Simulation summary

When Sn5GeSi3C [Cm] (-3% biaxial strain in the (001) plane) is calculated with r2SCAN, the mean density of states in a window of roughly ±0.2 eV centred on E_F is 0.054 states/eV per atom, the strain energy per atom is 18.41 meV atom⁻¹ and the average in-plane stress (tensile positive) is -4.067 GPa.
When trigonal TiZrHfS₆ [P3m1, no. 156] (-0.75% axial strain in the [11-20] direction) is calculated with PET-OMat-S+D3(BJ) (machine-learned potential), the lowest zone-centre optic mode frequency (negative when imaginary) is -42.13 1/cm.
We ran PET-OMat-S (machine-learned potential) on Si3Ge2Sn [P3m1] (-2.4% uniaxial strain along [0001]) and found that its strain energy per atom is 5.637 meV atom⁻¹ and its σ (uniaxial, tension positive) is -3.074 GPa.
When hexagonal RuNiMo [P-6m2, no. 187] is calculated with r2SCAN, the mean density of states in a window of roughly ±0.2 eV centred on E_F is 1.457 states/eV per atom and the average band velocity magnitude at E_F is 2.904 10⁵ m/s.
When orthorhombic MoZrSi [Fmmm, no. 69] is calculated with PBEsol, the volume is 16.1 Å³/atom.
When tetragonal Ag₂PdZr [I4/mmm, no. 139] is calculated with PBEsol, the incompressibility is 148 GPa.
When Tl2In3Br3I2 [C2/m] is calculated with r2SCAN, the electron band mass is 0.29 m_e.
When tetragonal Pd₄PtNiMg₆ [I4/mmm, no. 139] (-1.6% axial strain in the [001] direction) is calculated with PBEsol+DMFT, the largest lasting magnetic moment of any d shell in the paramagnetic regime is 0.092 μ_B, the largest instantaneous d-shell magnetic moment is 0.868 μ_B and the quasiparticle mass renormalisation is 1.093.
We ran PBEsol on rhombohedral InLiO₂ [R3m, no. 160] (remark: without LO-TO splitting) and found that its ω_max(Γ) is 493 1/cm.
When rhombohedral BiNa₂LiCl₆ [R3, no. 146] is calculated with PBEsol, the static relative permittivity is 12.8.
When wurtz-stannite Cu₂MgSiSe₄ is calculated with HSE06, the computed bandgap is 2.13 eV.
We ran PBEsol on Li2TaNb5O16 [P1] and found that its volume is 11.4 Å³/atom.
When cubic ZnPbRb₂F₆ [Fm-3m, no. 225] is calculated with r2SCAN, the static relative permittivity is 14.5.
When monoclinic HgZnMg₄O₆ [C2/m, no. 12] is calculated with LDA (remark: doubtful: the cell and its end members may not have kept one structure), the E_mix (ref. Mg₅HgO₆ and Zn₅HgO₆, both C2/m) is -7.808 meV atom⁻¹.
When tetragonal PbNb₂ [I4/mmm, no. 139] is calculated with HSE06, the mean density of states in a window of roughly ±0.2 eV centred on E_F is 0.304 states/eV per atom, the average band velocity magnitude at E_F is 5.600 10⁵ m/s, the isotropic shear modulus μ (Hill approximation) is 83.36 GPa, the isotropic Young's modulus in the Voigt–Reuss–Hill (VRH) scheme is 212.6 GPa, the elastic constant C11 is 250.6 GPa and the elastic constant C12 is 118.4 GPa.
When rhombohedral YCaS₂ [R-3m, no. 166] is calculated with HSE06 (remark: doubtful: it includes the strain energy of another functional's geometry), the ΔH_f is -2.24 eV/atom.
We ran PBE0 on rhombohedral CeLi₂CsCl₆ [R-3, no. 148] and found that its volume is 32.9 Å³/atom.
We ran vdW-DF3-opt1 on tetragonal ZnNaKTe₂ [I-4m2, no. 119] and found that its lowest zone-centre optic mode frequency (negative when imaginary) is 53.33 1/cm.
When cubic PdIrSi [F-43m, no. 216] is calculated with PBEsol, the ΔH_f is -0.62 eV/atom.
We ran r²SCAN+D4 on tetragonal Al₃P₂As [I-4m2, no. 119] (biaxially strained by +1% in the (001) plane) and found that its strain energy per atom is 1.731 meV atom⁻¹ and its average in-plane stress (tensile positive) is 1.300 GPa.
We ran r²SCAN+SOC on tetragonal CuAuSrSi₂ [I-4m2, no. 119] and found that its computed bandgap is 0.00 eV.
We ran HSE06 on monoclinic Ba₂N₂I [C2/c, no. 15] and found that its computed bandgap is 0.00 eV.
When Ba2CaCl6 [P-62m] (on the lattice of Ba2SrCl6) is calculated with PBEsol (remark: without LO-TO splitting), the ω_max(Γ) is 225 1/cm.
When rhombohedral AgCaSeBr [R-3m, no. 166] is calculated with r²SCAN+D3(BJ), the hole effective mass m_h* harmonically averaged over directions is 0.790 m_e.
When CaBiO3 [R3] is calculated with r²SCAN+D3(BJ)-ATM, the static relative permittivity is 17.8.
We ran r2SCAN on monoclinic ordered Sc₀.₅Al₀.₂₅Ga₀.₂₅N [C2/m, no. 12] (biaxially strained by +2.4% in the (001) plane) and found that its lowest zone-centre optic mode frequency (negative when imaginary) is 97.00 1/cm, its average ε_∞ is 7.627 and its mean long-wavelength refractive index is 2.762.
When orthorhombic TiMg₂O₄ [Pbam, no. 55] is calculated with PBEsol (remark: without LO-TO splitting), the ω_max(Γ) is 711 1/cm. In experiments on TiMg2O4 (alloy, Fd-3m), the highest zone-centre phonon is 728 cm⁻¹ (Raman spectroscopy).
When triclinic MgAs₄O₈ [P-1, no. 2] is calculated with r²SCAN+D3(BJ)-ATM, the electron band mass is 0.94 m_e.
When trigonal ordered Mg₀.₅Cd₀.₅S [P3m1, no. 156] (-3% axial strain in the [1-100] direction) is calculated with BEEF-vdW, the strain energy per atom is 3.667 meV atom⁻¹ and the σ (uniaxial, tension positive) is -1.460 GPa.
We ran GW (G0W0 from r²SCAN) on Mg2ZnO3 [I4/mmm] (+1.2% uniaxial strain along [110]) and found that its computed E_g (direct) is 5.750 eV.
When orthorhombic Ni₅Hf [Cmmm, no. 65] (biaxially strained by -1.5% in the (100) plane) is calculated with LDA (remark: doubtful: the average over energy may be far from the value at the Fermi level itself, and can even change the other way), the mean density of states in a window of roughly ±0.2 eV centred on E_F is 1.001 states/eV per atom.
When ZnHfN2 [R-3m] is calculated with PBEsol, the ΔH_f is -1.02 eV/atom.